Simulation summary

Calculations on C13H16N2O4 (P-1) with r2SCAN+rVV10 yield a volume of 9 Å3/atom.
Calculations on Dy3BeCrS7 (P63) with r²SCAN yield a volume of 20 Å3/atom.
Calculations on PrFe2Ga8 (Pbam) with r²SCAN yield a volume of 16 Å3/atom.
Calculations on Eu2Ta2O7Cl2 (C2/m) with r²SCAN yield a volume of 14 Å3/atom.
With r2SCAN+U, we obtain for iron orthovanadate (FeVO4) (Imma) a volume of 10 Å3/atom. Experimentally, FeVO4 (Cmcm) has a volume of 11.86 Å³/atom (diffraction).
Calculations on CsCaCdI5 (C2/c) with r2SCAN+rVV10 yield a volume of 46 Å3/atom.
Calculations on Sr2Mg3 (Fdd2) with r²SCAN yield a volume of 35 Å3/atom.
With r²SCAN, we obtain for Pd12GaSn3 (P4/mmm) a volume of 16 Å3/atom.
With r²SCAN, we obtain for Fr2DyAgF6 (Fm-3m) a volume of 20 Å3/atom.
Calculations on Pb2RuF8 (C2/m) with r²SCAN yield a volume of 16 Å3/atom.
With r²SCAN, we obtain for MgPtAs (F-43m) a volume of 19 Å3/atom.
With r2SCAN+rVV10, we obtain for Cu2AsBr5 (P1) a volume of 29 Å3/atom.
Calculations on Rb2GeBr4 (I4/mmm) with r2SCAN+rVV10 yield a volume of 36 Å3/atom.
Calculations on Sr6RhPd2 (P21/c) with r²SCAN yield a volume of 35 Å3/atom.
Calculations on BaAg4In2 (I4/mcm) with r²SCAN yield a volume of 24 Å3/atom.
With r2SCAN+rVV10, we obtain for Na3HoI6 (C2) a volume of 37 Å3/atom.
Calculations on Cr3C (Cmcm) with r²SCAN yield a volume of 10 Å3/atom.
With r²SCAN, we obtain for Rh5Zn4In (P4/mmm) a volume of 14 Å3/atom.
With r2SCAN+rVV10, we obtain for Ba2PdBi2 (C2/m) a volume of 33 Å3/atom.
With r²SCAN, we obtain for Y3PdCu3 (Imm2) a volume of 21 Å3/atom.
Calculations on NaInGa2Br8 (P-3) with r2SCAN+rVV10 yield a volume of 31 Å3/atom.
Calculations on BaZnOTe (Cmcm) with r2SCAN+rVV10 yield a volume of 23 Å3/atom.
Calculations on C8H12I2 (C2/c) with r2SCAN+rVV10 yield a volume of 12 Å3/atom. As measured, C8H12I2 (C2/c) has a volume of 12.20 Å³/atom (143 K, diffraction).
With r2SCAN+rVV10, we obtain for RbKCeCl6 (P-31c) a volume of 35 Å3/atom.
With r²SCAN, we obtain for RaSrLaBiO6 (P-1) a volume of 17 Å3/atom.
Calculations on Ti6SiTe2 (P-62m) with r²SCAN yield a volume of 18 Å3/atom.
With r²SCAN, we obtain for CaMg2Ga2 (C2/m) a volume of 23 Å3/atom.
With r²SCAN, we obtain for Y2Co5Ni5 (Pmmm) a volume of 14 Å3/atom.
Calculations on Eu3P6O6N8 (P-3) with r²SCAN yield a volume of 12 Å3/atom.
Calculations on CaMgNp2O8 (Cmmm) with r2SCAN+U yield a volume of 13 Å3/atom.
With r²SCAN, we obtain for Y12Fe3In2 (I4/mmm) a volume of 28 Å3/atom.
With r2SCAN+U, we obtain for KMn(SO4)2 (C2/m) a volume of 14 Å3/atom.